Computed values

Mg3As2 [Pn-3m] was studied in HSE06, where its theoretical electronic band gap equals 1.43 eV. In experiments on Mg3As2 (cubic, Ia-3), the band gap is 2.6 eV.

ordered Ga<sub>0.5</sub>Al<sub>0.5</sub>Sb<sub>0.25</sub>As<sub>0.75</sub> [Fmm2, orthorhombic] was studied in HSE06@PBE, where its theoretical electronic band gap equals 1.14 eV.

Ga2AlNAs2 [I-4m2] was studied in PBEsol, where its theoretical electronic band gap equals 0.00 eV.

Sc<sub>3</sub>In<sub>5</sub>BAl<sub>3</sub>N<sub>12</sub> [P31m, trigonal] was studied in BLYP, where its theoretical electronic band gap equals 1.20 eV.

A sheet of Bi2Te3 [R-3m] (1 layer) was studied in r2SCAN+D4, where its theoretical electronic band gap equals 1.38 eV. As measured, Bi2Te3 (rhombohedral tetradymite, R-3m) has a band gap of 0.14 eV (film, 10 layers, 300 K, ARPES).

Within LDA, the (10-10) facet of Al<sub>5</sub>GaN<sub>6</sub> [P31m, trigonal] (4.7 Å thin film) is found to have a theoretical electronic band gap of 1.96 eV.

The (100) facet of BCT-zinc oxide (8.3 Å thin film) was studied in PBEsol, where its theoretical electronic band gap equals 1.09 eV. Measurements on bulk ZnO (adamantine, P63mc) find a band gap of 3.3 eV (300 K).

Ni<sub>2</sub>In<sub>3</sub> [P-3m1, trigonal] was studied in WC, where its theoretical electronic band gap equals 0.00 eV.

Within PBE+D4, a 2D sheet of silver(II) fluoride [P2<sub>1</sub>/c, monoclinic] (2L) is found to have a theoretical electronic band gap of 0.00 eV. In the lab, bulk AgF2 (alpha-AgF2, Pbca) shows a band gap of 2.2 eV (ceramic, spectroscopic ellipsometry).

The (100) facet of t-zirconia (5.4 Å thin film) was studied in HSEsol, where its theoretical electronic band gap equals 4.05 eV. In experiments on bulk ZrO2 (tetragonal, P42/nmc), the band gap is 5.8 eV.

Within PBE, the (010) facet of In<sub>3</sub>PAsSb [Cm, monoclinic] (8.7 Å thin film) is found to have a theoretical electronic band gap of 0.96 eV.

MnCdV<sub>2</sub>O<sub>7</sub> [C2, monoclinic] was studied in PBEsol0, where its theoretical electronic band gap equals 3.07 eV.

A film with its surfaces parallel to the (10-10) planes of AuCdSn<sub>2</sub> (~12 Å thick, indexed on the ordered crystal's axes, outermost Sn replaced by Si) was studied in PBEsol, where its theoretical electronic band gap equals 0.00 eV.

Within HSE06@PBE, pyrite-type tin dioxide [Pa-3, cubic] is found to have a theoretical electronic band gap of 2.54 eV. In experiments on SnO2 (rutile, P42/mnm), the band gap is 3.5 eV.

NaLiZrMoO<sub>6</sub> [R3, rhombohedral] was studied in PBE0@PBE, where its theoretical electronic band gap equals 4.99 eV.

Within HSE06@PBE, the (11-20) facet of B<sub>2</sub>NP [P3m1, trigonal] (8.6 Å thin film) is found to have a theoretical electronic band gap of 1.64 eV.